Calculated properties

[r²SCAN] Tc8RhGe in Amm2, (010) surface: E_vac − EF = 4.66 eV
[anisotropic Eliashberg theory in r²SCAN] ZrSc2Y in No. 166, spin-orbit: if heavy: r2SCAN superconducting critical temperature from the anisotropic Eliashberg equations with any spin–orbit coupling (SOC) correction applied = 9.7 K
[r²SCAN+rVV10] rhombohedral BiI3 in No. 148: compression modulus = 12 GPa; vs experiment: bulk modulus 14 GPa (trigonal layered R-3, synchrotron XRD in diamond anvil cell)
[r²SCAN+rVV10] Mg2GeSe4 in No. 121: ρ = 3.83 g/cm^3, formation energy with respect to competing phases = 58 meV atom⁻¹, cohesive energy (E_coh) = 3.58 eV/atom
[r²SCANh] CdP2 in No. 98: calculated smallest valence-to-conduction band separation at the same k-point = 2.24 eV, ρ = 4.32 g/cm^3, formation energy with respect to competing phases = 22 meV atom⁻¹; vs experiment: CdP2 (P43212): band gap 2.02 eV (single crystal, 293 K); CdP2 (tetragonal): density 4.19 g/cm³
[r²SCAN] ReHf2B2 in No. 127: calculated bandgap = 0.00 eV
[r²SCAN] Na2AlTaO5 in Pnma: ρ = 5.15 g/cm^3, cohesive energy (E_coh) = 5.94 eV/atom
[r²SCAN+rVV10] ZnB4N4 in P-3m1: ρ = 3.13 g/cm^3, formation energy with respect to competing phases = 17 meV atom⁻¹, cohesive energy (E_coh) = 6.36 eV/atom, DOS at the Fermi level = 0.03 per eV per atom